{"compound": "TiNb2Al9", "space_group": "P-3m1, no. 164", "method": "DFT-LDA", "theoretical band-gap energy [eV]": 0.0}
{"compound": "CsRb2KS2", "space_group": "P-4m2, no. 115", "method": "HSE06 hybrid DFT", "theoretical band-gap energy [eV]": 2.9}
{"compound": "Zn2SeS", "space_group": "P-4m2, no. 115", "system": "(4+4) SL", "method": "r2SCAN meta-GGA", "remark": "doubtful", "directionally averaged lattice thermal conductivity κL at 300 K [W/m·K]": 13.71}
{"compound": "Ag3ScIn2Te6", "space_group": "C2, no. 5", "method": "r2SCAN+D3(BJ)", "ΔEf [eV per atom]": -0.5}
{"compound": "ScCuIn", "space_group": "P63/mmc", "method": "mBEEF", "volume per atom [Å^3/atom]": 19}
{"compound": "HfScCu", "space_group": "I4mm, no. 107", "method": "r2SCAN meta-GGA", "N(E) within ~0.2 eV of EF [states/eV per atom]": 1.330, "mean Fermi speed [10⁵ m/s]": 2.284, "intraband plasma frequency ωp (isotropic average) [eV]": 3.527, "unscreened plasma energy in the basal plane [eV]": 3.932, "ħω_p,c [eV]": 2.529, "ρ0λ averaged over transport directions [10⁻¹⁶ Ω m²]": 10.25}
{"compound": "AgInSnO4", "space_group": "I-4, no. 82", "method": "rVV10", "ΔEf [eV per atom]": -1.2}
{"compound": "AuVO3", "space_group": "Cm", "method": "AK13", "remark": "doubtful", "average electron effective mass [m0]": 1.49}
{"compound": "Cd2Hg3STe4", "space_group": "Cm, no. 8", "system": "uniaxial [010] strain of -2.4%, laterally clamped", "method": "PBEsol0+SOC", "theoretical band-gap energy [eV]": 0.7}
{"compound": "Ga2Al3P2As3", "space_group": "R3m, no. 160", "method": "r2SCAN meta-GGA", "average electron effective mass [m0]": 0.35}
{"compound": "LiCo2P2", "space_group": "I4/mmm, no. 139", "method": "HSE06 hybrid DFT", "lowest q = 0 optical phonon frequency ν_opt (minus sign if imaginary) [1/cm]": 223.2}
{"compound": "Ba2ScTaO6", "space_group": "I4/mmm, no. 139", "system": "fixed Ba2YTaO6 cell", "method": "GW (G0W0@HSE06)", "theoretical lowest direct bandgap [eV]": 5.071, "experiment": "unstrained Ba2ScTaO6 (Fm-3m): band gap 4.66 eV (powder, diffuse reflectance)"}